DFT results

As measured, PtFe (P4/mmm) has a net moment of 1.7 μB/atom. L10 PtFe was studied in PBEsol (remark: not the ground state), where its magnetization M equals 0.00 Bohr magnetons per atom.
Within r2SCAN+rVV10, Cs₂KMoF₆ (space group Fm3̄m) is found to have a magnetization M of 0.30 Bohr magnetons per atom.
Dy₂CuGa (space group P4/mmm) (-2.25% uniaxial strain along [001], other dimensions held) was studied in LDA+U (remark: not the ground state), where its magnetization M equals 2.29 Bohr magnetons per atom.
CoNi5 (space group P4/mmm) (+1.5% biaxial strain in the (001) plane) was studied in optB86b-vdW, where its magnetization M equals 0.77 Bohr magnetons per atom.
rutile VO₂ was studied in vdW-DF, where its magnetization M equals 0.33 Bohr magnetons per atom.
Nb3Co2PtSi3 (space group P3m1) was studied in PBEsol, where its magnetization M equals 0.07 Bohr magnetons per atom.
Within PBEsol, Co₂Ni₃Pt₃Al₄ (space group Pm) is found to have a magnetization M of 0.16 Bohr magnetons per atom.
Within BEEF-vdW, ScMnCl₅ (space group C2/c) (spins parallel) is found to have a magnetization M of 0.71 Bohr magnetons per atom.